First-principles data

formula & space group & method & V/N [Å^3/atom] & lab value \\
\hline
ThAg$_2$F$_6$ & P$\bar{6}$2m, hexagonal & r²SCAN+rVV10 & 14 & - \\
Cu$_4$KAsS$_4$ & P2$_1$, monoclinic & DFT (PBE) & 20 & volume 19.65 Å³/atom (293 K, diffraction) \\
NiK$_4$P$_2$ & R$\bar{3}$m, rhombohedral & r²SCAN+rVV10 & 32 & - \\
TlFeO2 (thallium iron oxide) & R-3c & r²SCAN+U & 16 & - \\
Au$_4$IrHf$_5$ & P4/n, tetragonal & DFT (PBE) & 19 & - \\
Cs2HBr & R-3m & DFT (r2SCAN) & 41 & - \\
In$_4$Zr & Cmmm, orthorhombic & DFT (r2SCAN) & 23 & - \\
HfTl$_2$Cl$_6$ & Fm$\bar{3}$m, cubic & HSEsol & 27 & - \\